Q: What does rVV10 give for niobium hafnium platinum sulfide (NbHfPt2S8) (C2/m)?
A: The atomic volume is 20.4 Å3/atom.

When C18H10F6 (P-1) at ambient pressure is measured, the volume is 10.45 Å³/atom (183 K, diffraction).
Task: estimate the HSE06+D3 result for C18H10F6 (P-1) (under an applied pressure of 2 GPa).
Answer: atomic volume 9.1 Å3/atom

Experimentally, P (Cmce) has a volume of 19.03 Å³/atom (293 K, diffraction).
Task: estimate the rev-vdW-DF2 result for P (P4_2/mnm).
Answer: atomic volume 17.9 Å3/atom

Q: What does HSE06+D3 give for AlGa3Te3Se (Cm) (+0.5% isotropic strain within the (001) plane)?
A: The atomic volume is 29.7 Å3/atom.

Task: estimate the MACE-MPA-0 (machine-learned potential) result for Pb3SrTa2Se9 (P-3m1).
Answer: atomic volume 31.9 Å3/atom

Task: estimate the r²SCAN+D3(BJ)-ATM result for Zr4C3O (R-3m).
Answer: atomic volume 12.8 Å3/atom

Task: estimate the DFT-r2SCAN result for Mo2GaC MAX phase ([0001] axis strained uniaxially by -1.6%).
Answer: atomic volume 13.3 Å3/atom

Task: estimate the PET-OMAD-S (machine-learned potential) result for Ta4Mo3 intermetallic (R3m).
Answer: atomic volume 16.5 Å3/atom

Task: estimate the DFT-PBEsol result for In2GaP2As (Immm).
Answer: atomic volume 19.7 Å3/atom

Task: estimate the DFT-r2SCAN result for SrAu2ZnSn intermetallic (C2).
Answer: atomic volume 23.3 Å3/atom

Experimentally, WO3 (P4/nmm) has a volume of 13.83 Å³/atom (diffraction).
Q: What does DFT-PBEsol give for α-WO3 (P4/nmm)?
A: The atomic volume is 13.9 Å3/atom.

Task: estimate the DFT-PBEsol result for MnPtCo4 (Cmmm).
Answer: atomic volume 11.6 Å3/atom

Task: estimate the PET-MAD-S 1.6 (machine-learned potential) result for Sn3As2Se6 (P-3).
Answer: atomic volume 28.3 Å3/atom

Task: estimate the EAM (force field) result for Pd2Co3Pt2Ni (I-4m2) (+0.75% biaxial strain in the (100) plane).
Answer: atomic volume 13.0 Å3/atom

Task: estimate the DFT-PBEsol result for Mn6RuPd intermetallic (Pm-3) (remark: not the ground state).
Answer: atomic volume 11.6 Å3/atom

Q: What does DFT-PBEsol give for barium strontium germanide (BaSrGe4) (P2/m)?
A: The atomic volume is 26.0 Å3/atom.